First-principles data

compound; space group; method; result; measured
CsCl-type ScCu; -; DFT-r2SCAN; "shear modulus 45 GPa; Young's modulus of elasticity 116 GPa"; -
NaB7PO2N7F2; #2; r2SCAN+rVV10; formation energy from the elements -1.76 eV per atom; -
BeIn2GeN4; I-4; r2SCAN+rVV10; formation energy from the elements -0.42 eV per atom; -
TaN; I41md; DFT-r2SCAN; magnetization M 0.00 Bohr magnetons per atom; -
MgSiBP3; #9; DFT-r2SCAN; "shear modulus 56 GPa; Young's modulus of elasticity 142 GPa"; -
HfNbC2; #141; DFT-r2SCAN; "mass density 10.38 g/cm^3; energy above the lowest-energy combination of other phases 6 meV per atom; cohesion energy 7.88 eV per atom; D(EF) 0.26 per eV per atom"; -
BeP2; C2/c; DFT-r2SCAN; bulk modulus K 95 GPa; -
AgCuO2; #88; r2SCAN+U; bulk modulus K 109 GPa; AgCuO2 (C2/m): bulk modulus = 118.2 GPa (high-pressure X-ray powder diffraction to 36 GPa)
Co3RuB4; #6; DFT-r2SCAN; formation energy from the elements -0.24 eV per atom; -
Zn3Sn2Te5; #8; r2SCAN+rVV10; V/N 30.3 A^3/atom; -
Zr4C3; #12; DFT-PBEsol; V/N 14.6 A^3/atom; -
Li4Zr3S8; #166; DFT-r2SCAN; static relative permittivity 36.1; -